Computed values

* rock-salt PbSe (Fm-3m), +3% uniaxial strain along [110], other dimensions held: LDA computed lowest direct bandgap 0.314 eV; vs experimental value: unstrained PbSe (rocksalt, Fm-3m): smallest direct gap 0.29 eV (300 K)
* SnGeSi6 (No. 111): PBE (remark: doubtful: the gap is so narrow that the bands may be crossed or inverted) computed lowest direct bandgap 0.136 eV
* titanium dioxide (TiO2) (No. 62): PBE computed lowest direct bandgap 3.189 eV; vs experimental value: TiO2 (anatase, I41/amd): smallest direct gap 3.98 eV (experiment quoted from earlier work)
* SiGe (R-3m), +1.5% biaxial strain in the (0001) plane: GW (G0W0@PBE) computed lowest direct bandgap 0.885 eV
* WMoS2Se2 (P-6m2), -3% biaxial strain in the (0001) plane: r²SCAN+rVV10 computed lowest direct bandgap 1.113 eV; vs experimental value: WMoS2Se2 (alloy, P63/mmc): optical gap 1.74 eV (nanostructure, UV-Vis absorbance)
* scandium niobate (ScNbO4) (No. 115): HSE03 computed lowest direct bandgap 3.348 eV; vs experimental value: ScNbO4 (monoclinic wolframite-type, P2/c): band gap 4.8 eV (powder, UV-vis diffuse reflectance)
* silver aluminum telluride (AgAlTe2) (No. 122): PBE+D3(BJ) computed lowest direct bandgap 1.355 eV; vs experimental value: band gap 2.3 eV
* Ca2WTeO8 (No. 82): PBE computed lowest direct bandgap 3.061 eV
* Sc2GaN3 (P-3m1): HSE06 computed lowest direct bandgap 3.224 eV
* cubic barium zirconate (No. 221): HSE06@PBE computed lowest direct bandgap 5.303 eV; vs experimental value: smallest direct gap 5.3 eV (cubic perovskite, Γ-Γ)
* As4P3Br3, sheet, -1.2% uniaxial strain along a shortest lattice vector: HSE06@PBE computed lowest direct bandgap 1.688 eV
* K2Li8NbSbO10 (P1): HSE06 computed lowest direct bandgap 5.383 eV
* boron arsenide (BAs) (No. 186), fixed BP cell: HSE06@PBE computed lowest direct bandgap 3.555 eV; vs experimental value: unstrained BAs (F-43m): smallest direct gap 4.12 eV (298 K, ellipsometry)
* hexagonal mercury(II) oxide, under uniaxial strain of -0.75% in the [1-100] direction: r²SCAN+D3(BJ)-ATM computed lowest direct bandgap 1.806 eV
* lithium scandate (LiScO2) (No. 187): PBEsol0 computed lowest direct bandgap 5.392 eV
* α-quartz silica (No. 154), under uniaxial strain of +1.2% in the [0001] direction: PBE+D4 computed lowest direct bandgap 6.049 eV; vs experimental value: unstrained SiO2 (P42/mnm): optical gap 8.75 eV (single crystal, 290 K, optical absorption threshold)